formula & space group & case & functional & remark & result & expt. \\
\hline
LaGa3O3 & P-1 & - & r²SCAN & - & ΔHf -2.04 eV atom⁻¹ & - \\
MnRu2Se5 & P21 & - & r²SCAN+rVV10 & - & total magnetic moment per atom 0.00 μB/atom & - \\
Co2Zr2TaN5 & Cm & - & r²SCAN+rVV10 & - & calculated E_gap 0.46 eV & - \\
NbIrTe4 & Pmn21 & non-spin-polarized & r²SCAN+rVV10 & - & calculated density 8.27 g/cm^3; cohesive energy 4.52 eV atom⁻¹; DOS(EF) 0.103 per eV per atom & - \\
BaYNiO4 & C2/m & - & r²SCAN+U & - & calculated E_gap 0.57 eV & - \\
Ti2MnNiGe2 & Pmn21 & - & r²SCAN+rVV10 & - & rigidity modulus 82 GPa; Young's modulus of elasticity 208 GPa & - \\
BiSc3O6 & Pcca & - & r²SCAN+rVV10 & - & calculated density 5.62 g/cm^3; energy above the convex hull of competing phases 70 meV per atom; cohesive energy 6.43 eV atom⁻¹ & - \\
SrVO3 & P4mm & - & HSE06 & - & calculated smallest valence-to-conduction band separation at the same k-point 1.97 eV; calculated density 5.36 g/cm^3; energy above the convex hull of competing phases 42 meV per atom & - \\
Co6NiGe & Fm-3m & (1 1 0) face & r²SCAN & - & γ_surf 2.09 J/m2 & - \\
PbGe2O6 & P321 & (12-31) surface & r²SCAN & may be polar & γ_surf 1.34 J/m2 & - \\
Mo4Ir5Ge & P21/m & - & r²SCAN & - & cell volume per atom 14.8 A^3/atom & - \\
ZrTiVMn3 & P-3m1 & (01-11) face & r²SCAN & - & γ_surf 2.06 J/m2 & - \\
SiB2CS2 & R-3m & - & derived from diffusion Monte Carlo on cohesion (with LDA's fixed nodes) and from the RPA on formation and cohesion (on r²SCAN's orbitals) & - & cohesive energy missed by the RPA 0.31 eV atom⁻¹ & - \\
SbB2O3F3 & P-1 & - & r²SCAN+rVV10 & - & K0 29 GPa & - \\
Ca5P3 & Pnma & - & r²SCAN+rVV10 & - & cell volume per atom 24.6 A^3/atom & - \\
LaTiN2 & P4/nmm & (0 0 1) face & r²SCAN & - & E_vac − EF 3.06 eV & - \\
MoSbO5 & Pc & - & r²SCAN+rVV10 & - & cell volume per atom 12.5 A^3/atom & - \\
Sc4B3Bi & Cmme & - & r²SCAN & - & calculated density 5.14 g/cm^3; energy above the convex hull of competing phases 60 meV per atom; cohesive energy 5.32 eV atom⁻¹; DOS(EF) 0.43 per eV per atom & - \\
AgBiTe2 & R-3m & - & r²SCAN+rVV10 & - & cell volume per atom 29.0 A^3/atom & AgBiTe2 (P-3m1): volume = 29.89 Å³/atom (diffraction) \\
AlPO4 & I4/m & compare: structure & RPBE & - & V0 (RPBE) 13.85 A^3/atom; ΔEf (RPBE) -2.139 eV atom⁻¹ & AlPO4 (P3121): volume = 12.86 Å³/atom (diffraction); AlPO4 (phase not stated): formation enthalpy = -2.9949 eV/atom (single crystal, 298 K) \\
FeSeF7 & R3c & - & r²SCAN+U+rVV10 & - & ΔHf -2.13 eV atom⁻¹ & - \\
Cs5AgS2 & P21/c & - & an optimally tuned hybrid with spin-orbit coupling & - & calculated E_gap 2.91 eV & - \\
TbIrH3 & Cmcm & - & r²SCAN & 4f moments left out & total magnetic moment per atom 0.00 μB/atom & - \\
LaBiSbO6 & P-1 & - & r²SCAN+rVV10 & - & calculated density 7.32 g/cm^3; energy above the convex hull of competing phases 107 meV per atom; cohesive energy 5.01 eV atom⁻¹ & - \\